Benchmark for ZrHg (P4/mmm)

Lattice constant c
- calculated, r2SCAN meta-GGA: 4.257 Å
- experiment: 4.17 Å (diffraction)

Lattice constant a
- calculated, r2SCAN meta-GGA: 3.155 Å
- experiment: 3.15 Å (tetragonal, AuCu type)
- experiment: 3.147 Å (diffraction)

Volume
- calculated, r2SCAN meta-GGA: 21.35 Å³/atom
- calculated, MACE-MPA-0 (machine-learned potential): 21.52 Å³/atom
- calculated, DFT-LDA: 19.95 Å³/atom
- calculated, rev-vdW-DF2: 21 Å³/atom
- calculated, DFT (PBE): 21.48 Å³/atom
- calculated, r2SCAN+rVV10: 21.04 Å³/atom
- calculated, mBEEF: 20.89 Å³/atom
- calculated, DFT (PBEsol): 20.57 Å³/atom
- experiment: 20.65 Å³/atom (diffraction)